Formula; Symmetry; System; Theory; Total magnetic moment per atom [Bohr magnetons per atom]; experimental value
D03 Fe3Co; Fm-3m; -; WC; 2.29; Fe0.75Co0.25 (alloy, Im-3m): saturation moment per atom 2.45 μB (magnetization)
Al₂CoNi(110) surface; P4/mmm; 6.1 Å slab; DFT-PBE; 0.05; -
FeNi; -; (001)-oriented film, film thickness ~8 Å, {311}-oriented with respect to the parent cubic axes, Mn in place of the outermost Fe; LDA (VWN); 1.84; -
CoCu₂(110) surface; Fm3̄m; 9.8 Å slab; DFT-PBEsol; 0.62; -
CuInO₄Sn; Imma; -; vdW-DF-cx; 0.03; -
O₄TiV; Cm; -; HSE03; 0.17; -
FeCo4ZnO8; R3m; -; DFT-PBEsol; 0.29; -
Al₄Co₂NiPt; Amm2; -; DFT (r2SCAN); 0.30; -
quaternary Heusler AlCoFeV(110) surface; F4̄3m; 6.0 Å slab; DFT-PBEsol; 0.05; -
RuNbO4; Cmmm; -; DFT (r2SCAN); 0.18; -
C14 Laves phase NbFe2; P63/mmc; (10-10) surface, 4.1 Å film; DFT (LDA); 1.12; -
Ni₂Pt(100) surface; Immm; 4.0 Å slab; DFT-PBEsol; 0.70; -